EAM (force field) gives 4H-Ag (P63/mmc) (-1% biaxial strain in the (0001) plane) a volume per atom of 17 Å³ per atom. As measured, unstrained Ag (P63/mmc) has a volume of 18.04 Å³/atom (diffraction).

PBEsol predicts that AuCu2 (Immm) has a D(E) averaged from about 0.2 eV below to about 0.2 eV above EF of 0.275 states/eV per atom, a mean Fermi velocity ⟨vF⟩ of 9.984 10⁵ m/s, a Hill shear modulus of 44.90 GPa, a Young's modulus (Voigt–Reuss–Hill average) of 123.8 GPa, a ν (Hill average) of 0.378 and a vL (polycrystal) of 4.128 km/s.

PBEsol predicts that ordered Ba0.5Ca0.5S (No. 166) (remark: doubtful) has a mean phonon thermal conductivity κph at a temperature of 300 K of 4.355 W m-1 K-1, a lattice contribution to the thermal conductivity normal to the c axis at 300 K of 4.556 W m-1 K-1, a κL,c(300 K) of 3.952 W m-1 K-1 and an isotopically pure lattice thermal conductivity κ_pure at 300 K, averaged over x, y and z of 4.404 W m-1 K-1.

r2SCAN-L predicts that NbTa5C6 (No. 164) has a calculated energy gap of 0.0 eV.

PET-OMAD-S (machine-learned potential) gives B-Ta2O5 (C2/c) (at 3 GPa) a volume per atom of 12 Å³ per atom. Experimentally, Ta2O5 (Pmmm) at ambient pressure has a volume of 12.73 Å³/atom (diffraction).

WC gives HfRh4Zn2Ga (P4/mmm) a D(E) averaged from about 0.2 eV below to about 0.2 eV above EF of 0.208 states/eV per atom.

PBEsol predicts that Ra3Sr3S2O4 (No. 2) has a volume per atom of 24 Å³ per atom.

PBEsol on HSE06 bands + SOC predicts that InGaB2N4 (I-42m) (+0.8% uniaxial strain along [001]) has an electron mobility averaged over all directions at 300 K of 587.5 cm²/(V s), a longitudinal electron mobility (parallel to stress, 300 K) of 615.7 cm²/(V s), a mean transverse electron mobility (⊥ to the loading axis, 300 K) of 573.4 cm²/(V s), a directionally averaged hole mobility at 300 K of 86.32 cm²/(V s), a μh along the stress axis at 300 K of 85.26 cm²/(V s) and a mean hole mobility transverse to the applied stress at 300 K of 86.85 cm²/(V s).

r2SCAN predicts that HfTi5Mo2Ga4 (No. 12) has a shortest Hf–neighbor distance in the first coordination shell of 2.734 Å and a maximum first-shell bond length around hafnium of 3.413 Å.

HSE06 predicts that B20 PtAl (No. 198) (+1.2% uniaxial strain along [111]) has a volume per atom of 15 Å³ per atom.

HSE06 predicts that HfTiZn4Al2 (P-6m2) (remark: doubtful: it includes the strain energy of another functional's geometry) has an E_form of 0.0 eV/atom.

HSE06 predicts that Sr2Au2AsPO8 (No. 38) has an effective mass of electrons of 0.44 m₀.

HISS gives CoPdNi4 (No. 156) (remark: doubtful: the cell isn't fully relaxed) a calculated energy gap of 0.0 eV.

PBEsol gives ScGaAl2N4 (No. 99) (at 4 GPa) (remark: without LO-TO splitting) a highest optical phonon frequency at Γ of 756 1/cm.

r2SCAN predicts that TiNbSb (No. 107) has a basal-plane ρλ of 17.10 10⁻¹⁶ Ω m² and a c-axis resistivity scaling figure of merit (ρ0λ) of 12.63 10⁻¹⁶ Ω m².

SevenNet-0 (machine-learned potential) predicts that GaAl6Sb4As3 (No. 160) has a volume per atom of 27 Å³ per atom.

PBEsol predicts that YRuGa5 (No. 123) has a bulk resistivity at room temperature of 18 μΩ cm.

SCAN predicts that hcp In has a calculated energy gap of 0.0 eV. Experimentally, In (phase not stated) has a band gap of 0 eV (a metal, no gap).

HSE06 predicts that Sr4ZnO5 (No. 79) (on the lattice of Ca4ZnO5) has a calculated energy gap of 4.8 eV.

HSE06 gives Na5H4Cl (No. 71) a volume per atom of 16 Å³ per atom.

PBEsol+SOC gives Ce3FeN (No. 221) (remark: not the ground state) a net spin moment of 0.3 μB per atom.

HSE06 predicts that VCr3SeS5 (P1) (remark: not the ground state) has a highest spin magnetic moment among all atomic sites of 3.107 μ_B.

SCAN predicts that D022 TaAl3 (No. 139) has a volume per atom of 15 Å³ per atom. In the lab, it shows a volume of 15.75 Å³/atom (293 K, diffraction).

PET-OMAD-S (machine-learned potential) predicts that Au2Al2Se3Te (No. 5) (at 6 GPa) has a volume per atom of 22 Å³ per atom.